At the RPBE level, Nb2C in Pnma shows a lattice parameter a of 11.012 Å, a cell length b of 3.115 Å and a unit cell dimension c of 5.012 Å.

As measured, Cr23C6 (Fm-3m) has a = 10.656 Å (Cr23C6 type). At the vdW-DF-cx level, cubic Cr23C6 in #225 shows a lattice parameter a of 10.454 Å.

In the lab, Nd3Ga3Ge2O10S3 (P-62c) shows a = 10.016, c = 7.337 Å (hexagonal, single crystal). At the PBE+D3 level, hexagonal Nd3Ga3Ge2O10S3 in #190 shows a lattice parameter a of 10.082 Å and a unit cell dimension c of 7.354 Å.

In the lab, Bi6Cu3S10I (Pnma) shows a = 17.476, b = 4.008, c = 27.391 Å (296 K, diffraction, on the paper's own axes). According to DFT (LDA), Bi6Cu3S10I in Pnma has a lattice parameter a of 17.076 Å, a cell length b of 3.926 Å and a unit cell dimension c of 26.811 Å.

As measured, HoAu3 (Pmmn) has a = 4.966, b = 6.06, c = 5.086 Å (diffraction, on the paper's own axes). At the r²SCAN+D3 level, orthorhombic HoAu3 in #59 shows a lattice parameter a of 4.963 Å, a cell length b of 6.065 Å and a unit cell dimension c of 5.079 Å.

When La2O2Te (I4/mmm) is measured, a = 4.113, c = 13.08 Å (diffraction). At the r²SCANh level, tetragonal La2O2Te in #139 shows a lattice parameter a of 4.128 Å and a unit cell dimension c of 13.152 Å.

At the DFT (r2SCAN) level, Li2Mo2O5(SeO3)2 in Pmn21 shows a lattice parameter a of 8.291 Å, a cell length b of 16.699 Å and a unit cell dimension c of 19.269 Å.

Experiment gives MnBr2 (P-3m1) a = 3.868 Å (CdI2 type). At the optB88-vdW level, trigonal MnBr2 in #164 shows a lattice parameter a of 3.851 Å and a unit cell dimension c of 6.218 Å.

In the lab, SrSiO3 (C2/c) shows a = 12.305, b = 7.129, c = 10.861 Å (single crystal, single-crystal diffraction, on the paper's own axes). According to PBE0, α-SrSiO3 in #15 has a lattice parameter a of 12.367 Å, a cell length b of 7.165 Å, a unit cell dimension c of 10.893 Å and an interaxial angle β of 111.64 deg.

At the LAK level, cubic Fe2CoGa in #216 shows a lattice parameter a of 5.872 Å.

According to PBE0, monoclinic Zn2MoO4(SeO3) in #4 has a lattice parameter a of 5.144 Å, a cell length b of 8.505 Å, a unit cell dimension c of 7.323 Å and an interaxial angle β of 99.19 deg.

Experiment gives YbAs (Fm-3m) a = 5.698 Å (NaCl type). According to r²SCAN-L, YbAs in Fm-3m has a lattice parameter a of 5.797 Å.

When Ba (Im-3m) is measured, a = 5.025 Å (cI2). At the SCAN level, bcc Ba shows a lattice parameter a of 5.055 Å.

When Eu3In2P4 (Pnnm) is measured, a = 6.699, b = 16.097, c = 4.271 Å (90 K, diffraction, on the paper's own axes). At the r²SCANh level, orthorhombic Eu3In2P4 in #58 shows a lattice parameter a of 6.735 Å, a cell length b of 16.067 Å and a unit cell dimension c of 4.276 Å.

As measured, Ba2GdInSe5 (Cmc21) has a = 4.269, b = 18.79, c = 13.269 Å (153 K, diffraction, on the paper's own axes). At the DFT-PBEsol level, Ba2GdInSe5 in Cmc21 shows a lattice parameter a of 4.260 Å, a cell length b of 18.653 Å and a unit cell dimension c of 13.150 Å.

When CsDyCdSe3 (Cmcm) is measured, a = 4.242, b = 15.827, c = 11.083 Å (153 K, diffraction, on the paper's own axes). According to DFT (r2SCAN), orthorhombic CsDyCdSe3 in #63 has a lattice parameter a of 4.269 Å, a cell length b of 16.134 Å and a unit cell dimension c of 11.140 Å.

Experimentally, Cd3As2 (I41/acd) has a = 12.67, c = 25.48 Å (α, body-centered tetragonal, single crystal, X-ray Weissenberg photographs). According to PBE0, tetragonal Cd3As2 in #142 has a lattice parameter a of 12.818 Å and a unit cell dimension c of 25.397 Å.

As measured, ErBiW2O9 (Pnma) has a = 32.112, b = 5.64, c = 3.958 Å (293 K, diffraction, on the paper's own axes). At the AM05 level, orthorhombic ErBiW2O9 in #62 shows a lattice parameter a of 32.042 Å, a cell length b of 5.637 Å and a unit cell dimension c of 3.910 Å.

Experimentally, CoSi2 (Fm-3m) has a = 5.35 Å (C1). According to BLYP, fluorite-type CoSi2 in Fm-3m has a lattice parameter a of 5.435 Å.

When LiYF4 (I41/a) is measured, a = 5.17, c = 10.74 Å (single crystal). At the DFT (LDA) level, scheelite LiYF4 shows a lattice parameter a of 5.063 Å and a unit cell dimension c of 10.541 Å.

As measured, CaF2 (Fm-3m) has a = 5.4 Å (X-ray diffraction). At the r²SCAN0 level, cubic CaF2 in #225 shows a lattice parameter a of 5.419 Å.

Experiment gives CuAl2 (I4/mcm) a = 6.063, c = 4.872 Å (CuAl2 type (tI12)). According to vdW-DF3-opt2, khatyrkite (CuAl2) has a lattice parameter a of 6.058 Å and a unit cell dimension c of 4.818 Å.

Measurements on ZrPd3 (P63/mmc) find a = 5.612, c = 9.235 Å (DO24). According to DFT (r2SCAN), D024 ZrPd3 in #194 has a lattice parameter a of 5.653 Å and a unit cell dimension c of 9.293 Å.

Experimentally, GdScS3 (Pnma) has a = 7.036, b = 9.457, c = 6.383 Å (diffraction, on the paper's own axes). According to vdW-DF2, orthorhombic GdScS3 in #62 has a lattice parameter a of 7.170 Å, a cell length b of 9.761 Å and a unit cell dimension c of 6.596 Å.